[PET-MAD-S 1.6 (machine-learned potential)] AsIn2P (P-3m1, No. 164), P-3m1 order with 25% unlike pairs: energy measured from that of the P-3m1 ordering with an unlike-pair fraction of 12% = -0.167 meV/atom
[PET-OMat-S+D3(BJ) (machine-learned potential)] Al5InSb2As4 (P3m1): minimum optical phonon frequency ω_min at the Γ point (imaginary modes negative) = 30.30 cm-1
[HSE] InTe2 (P-3m1, No. 164), +1% biaxial strain in the (10-10) plane, other dimensions held: computed electronic band gap = 0.00 eV
[GGA-PBEsol] Al4Fe5In (P4/mmm, No. 123): unit-cell edge length a = 2.848 Å, lattice constant c = 15.47 Å, ρ_calc = 6.643 g/cm^3, average nearest-neighbor distance ⟨d_NN⟩ = 2.507 Å
[GGA-PBEsol] Ga3La4O12Sc (P-1, No. 2): heat of formation = -2.98 eV/atom
[PBEsol+SOC] MnPtY (Pmma, No. 51) (remark: not the ground state): N(E) within ~0.2 eV of E_F = 0.783 states/eV per atom, largest atomic spin magnetic moment = 1.548 μ_B, maximum absolute local orbital moment = 0.028 μ_B
[GGA-PBEsol] PbSb2O6-type O6Sb2Sr: minimum optical phonon frequency ω_min at the Γ point (imaginary modes negative) = 125.1 cm-1, mean high-frequency relative permittivity = 3.479, n_∞ (orientational average) = 1.865, optical anisotropy Δn (n_e − n_o) = -0.182
[r²SCAN] HfIr2Mg2TiZn2 (P-4m2, No. 115): heat of formation = -0.52 eV/atom
[r²SCAN] eta2-AlCu (C2/m): unit-cell edge length a = 11.97 Å, lattice parameter b = 4.059 Å, lattice constant c = 6.846 Å, ρ_calc = 5.497 g/cm^3, average nearest-neighbor distance ⟨d_NN⟩ = 2.448 Å, interaxial angle β in the conventional cell = 124.7 deg [experimental value: density 5.31 g/cm³ (η)]
[MACE-MPA-0 (machine-learned potential)] Na2TaBiS6 (R-3): B_0 = 34 GPa
[r²SCAN] wolframite-type GaO4Ta (P2/c, No. 13), +2% biaxial strain in the (010) plane, other dimensions held (remark: doubtful: two programs disagree under PBEsol): strain energy = 13.44 meV/atom
[r²SCAN] Zr3Ta5N6 (C2/m), on the lattice of Ta5Nb3N6: elastic Debye temperature θ_D = 507.1 K
[r²SCAN] Sc4AgNi2Hg (R-3m): ρ_calc = 6.909 g/cm^3, average nearest-neighbor distance ⟨d_NN⟩ = 2.832 Å, unit-cell edge length a = 4.683 Å, lattice constant c = 23.00 Å, ⟨d⟩ from the Hg site to its 8 NNs = 2.891 Å
[r2SCAN+rVV10] TiTaSe4 (C2/m): ⟨d⟩ from the Ti site to its 6 NNs = 2.564 Å
[PBEsol+DMFT] Ag2IrMn3 (Pm, No. 6): maximum long-time d-shell magnetic moment in the paramagnetic phase = 3.700 μ_B, max. d-shell μ_inst = 3.827 μ_B
[GGA-PBEsol] In2AlP2Sb (P-3m1): N(E) within ~0.2 eV of E_F = 0.366 states/eV per atom
[r2SCAN+rVV10] CoF6Rb2 (Fm-3m, No. 225), -3.6% uniaxial strain along [001]: average volume per atom = 16.1 Å³/atom [experimental value: unstrained CoF6Rb2 (Fm-3m): volume 16.82 Å³/atom (diffraction)]
[r²SCAN] Co5Mo (Cmmm, No. 65): B_0 = 208 GPa
[LDA] FeRh4AuGa2 (P4/mmm), -3% biaxial strain in the (001) plane: average volume per atom = 13.2 Å³/atom
[MS1] Pt6Te5S (R32): heat of formation = -0.17 eV/atom
[r²SCAN] YSc2Al2N5 (R3m): computed smallest direct gap = 1.518 eV
[LDA] AlCoIr (F-43m, No. 216), spins up-up-down: magnetic moment per atom = 0.25 Bohr magnetons per atom
[GGA-PBEsol] L21 AlCo2Ti, +3% uniaxial strain along [001], other dimensions held: average nearest-neighbor distance ⟨d_NN⟩ = 2.519 Å, min. Ti–1NN distance = 2.519 Å, maximum first-shell bond length around titanium = 2.519 Å
[HLE16] orthorhombic AlKO2: computed electronic band gap = 6.13 eV
[GGA-PBEsol] Ag2BaSe4Tl (I-42m, No. 121): elastic tensor component C33 = 46.35 GPa, elastic tensor component C44 = 14.20 GPa, polycrystalline Poisson's ratio ν (Hill average) = 0.325, v_L (polycrystal) = 3.207 km s⁻¹, polycrystalline transverse sound velocity = 1.633 km s⁻¹, elastic Debye temperature θ_D = 182.4 K
[LDA] Co2MnNi4Pt (P4/mmm, No. 123): B_0 = 231 GPa
[GGA-PBEsol] Sc3CoIn3Ge2 (P-62m): average volume per atom = 18.7 Å³/atom
[GGA-PBEsol] BaO4Sn3 (P-62c, No. 190) (remark: without LO-TO splitting): highest phonon wavenumber at q = 0 (without LO–TO splitting) = 608 cm-1
[TASK] RbLiIrCl6 (P312): N(E) within ~0.4 eV of E_F = 0.513 states/eV per atom, spin polarization near E_F = -66.56 %, largest atomic spin magnetic moment = 0.624 μ_B
[rev-vdW-DF2] Ga4O12ScY3 (Pm, No. 6) (remark: doubtful: it includes the strain energy of another functional's geometry): heat of formation = -2.92 eV/atom
[r²SCAN] C10H8BrN3O2 (P2_1/m, No. 11): computed smallest direct gap = 2.562 eV
[LDA] CTe2 (Pbcn, No. 60): average volume per atom = 29.1 Å³/atom